Computed values

Calculations on Rb$_{2}$LiLuSb$_{2}$ in No. 115 with DFT (r2SCAN) yield a heat of formation of -0.9 eV per atom.
With DFT (r2SCAN), we obtain for KBrF$_{4}$ in No. 140 a heat of formation of -1.7 eV per atom. When it is measured, the formation enthalpy is -1.671 eV/atom (quoted from Shagalov's 2010 dissertation).
Calculations on Fr4MnO4F in P21/m with r²SCAN+U yield a heat of formation of -1.9 eV per atom.
Calculations on Co2TeO6 in P312 with r²SCAN+U yield a heat of formation of -1.1 eV per atom.
Calculations on Cs$_{2}$PbF$_{6}$ in No. 225 with r²SCANh yield a heat of formation of -2.6 eV per atom.
With DFT (r2SCAN), we obtain for LaNiZn in No. 189 a heat of formation of -0.4 eV per atom.
Calculations on Fe$_{3}$RhB$_{2}$ in No. 42 with DFT (r2SCAN) yield a heat of formation of -0.2 eV per atom.
With r²SCANh, we obtain for orthorhombic CaH$_{2}$ a heat of formation of -0.7 eV per atom. When CaH2 (Pnma) is measured, the formation enthalpy is -45.1 kcal/mol, or -0.652 eV/atom (orthorhombic, C29 type).
With r²SCAN+rVV10, we obtain for β-RuP$_{4}$ in No. 2 a heat of formation of -0.5 eV per atom.
Calculations on Fe5Si2P in I4/mcm with DFT (r2SCAN) yield a heat of formation of -0.1 eV per atom.
Calculations on alpha-quartz GeO$_{2}$ (NSP calculation) with DFT (r2SCAN) yield a heat of formation of -1.7 eV per atom. Experimentally, GeO2 (quartz type, P3121) has a formation enthalpy of -131.7 kcal/mol.
With DFT (r2SCAN), we obtain for LiPd$_{2}$AlO$_{6}$ in No. 12 a heat of formation of -1.4 eV per atom.